Computed values

We ran r2SCAN+D4 on BiTeI in P3m1, trigonal (remark: the highest polar mode's) and found that its TO phonon frequency at Γ is 152 cm-1. When WOCl4 in I4, tetragonal is calculated with LDA, the volume is 21 Å^3/atom. As measured, it has a volume of 23.94 Å³/atom (diffraction). We ran r2SCANh on D022 TiAl3 and found that its formation energy from the elements is -0.5 eV atom⁻¹. When it is measured, the formation enthalpy is -142.3 kJ/mol, or -0.3687 eV/atom (γ). We ran LC-ωPBE on jalpaite Ag3CuS2 (on the r2SCAN structure) and found that its theoretical lowest direct bandgap is 5.63 eV. When Ag3CuS2 (I41/amd) is measured, the band gap is 1.05 eV (jalpaite, 298 K, direct). We ran HSEsol on β-AgI in P63mc and found that its theoretical E_gap is 2.4 eV. In experiments on it, the band gap is 2.8 eV. When YVO4 in I41/amd is calculated with r2SCAN+D3, the volume is 13 Å^3/atom. In experiments on it, the volume is 13.28 Å³/atom (diffraction). When rocksalt CoO is calculated with B3LYP, the volume is 10 Å^3/atom. Measurements on it find a volume of 9.68 Å³/atom (diffraction). When Cu3SbSe4 in I-42m (on the r2SCAN structure) is calculated with HISS, the theoretical E_gap is 0.2 eV. Experiment gives it a band gap of 0.31 eV (298 K). We ran HSE06+D3 on aragonite-type PbCO3 (remark: D3 may have made this false) and found that its theoretical E_gap is 4.7 eV. Experimentally, it has a band gap of 4.4 eV. When delafossite CuGaO2 in R-3m is calculated with rVV10, the volume is 12 Å^3/atom. In experiments on it, the volume is 11.32 Å³/atom (diffraction). We ran r2SCAN on tetradymite-type Sb2Te2Se in R-3m, rhombohedral and found that its formation energy from the elements is -0.2 eV atom⁻¹. We ran BLYP on rocksalt RbF and found that its clamped-ion dielectric permittivity ε(∞) is 2.02. As measured, it has an electronic permittivity of 1.926.